Calculated properties

## tetragonal LaC$_2$ in #139
DFT (r2SCAN) results
volume per atom: 17.1 Å³/atom
experiment: volume 16.95 Å³/atom (diffraction)

## chalcopyrite MgSiP$_2$
DFT (PBEsol) results
remark: doubtful
mean electronic dielectric constant ε$_∞$: 8.856
directionally averaged long-wavelength refractive index: 2.976
experiment: electronic permittivity 7.423 (single crystal, in the basal plane, ellipsometry)

## monoclinic ordered Zr$_{0.25}$Ti$_{0.75}$Si in #6
DFT (PBE) results
a-axis length: 5.099 Å
lattice constant b: 3.687 Å
lattice parameter c: 6.674 Å
density ρ: 4.595 g/cm3
mean nearest-neighbor separation: 2.518 Å
angle β between the conventional lattice vectors a and c: 90.61 °

## anti-CdCl2-type Cs$_2$O, (0001) in-plane biaxial strain of -3.6%
DFT (PBEsol) results
lattice strain perpendicular to the (0001) planes: 2.972 %

## hexagonal vanadium chromium nitride (VCrN$_2$) in #194
DFT (PBE) results
remark: doubtful; without LO-TO splitting
maximum zone-center phonon frequency (no LO-TO splitting): 664 cm⁻¹

## beta-HgS in F-43m
DFT (PBEsol) results
polycrystalline shear modulus in the Voigt-Reuss-Hill approximation: 15.66 GPa
aggregate Young's modulus Y (VRH): 43.22 GPa
elastic stiffness c11: 70.82 GPa
elastic stiffness c12: 54.86 GPa
elastic stiffness c44: 24.52 GPa
Poisson's ratio ν$_H$ in the Hill approximation: 0.380
experiment: C11 81.3 GPa (cubic), C12 62.2 GPa (cubic), C44 26.4 GPa (cubic)

## orthorhombic lithium manganese oxide (LiMnO$_2$) in #59
hybrid DFT (HSE06) results
computed band gap: 3.07 eV

## maricite-type NaMnPO$_4$, (100)-plane biaxial strain: -1.5%, cell clamped out of plane
DFT (r2SCAN) results
remark: not the ground state
effective mass of electrons: 0.47 m_0

## orthorhombic ordered WSi$_{0.5}$Ge$_{1.5}$ in #38
DFT (r2SCAN) results
remark: doubtful: it includes the strain energy of another functional's geometry
E$_{form}$: 0.04 eV per atom

## TiVSi4 in Amm2
DFT (r2SCAN) results
volume per atom: 13.5 Å³/atom

## Cs2LiOs2O6 in R-3
DFT (PBE) results
E$_{form}$: -1.21 eV per atom

## monoclinic NiWO$_4$, -2.4% axial strain in the [100] direction
DFT (PBE) results
remark: doubtful
harmonic average of the effective mass of holes over crystal directions: 2.325 m_0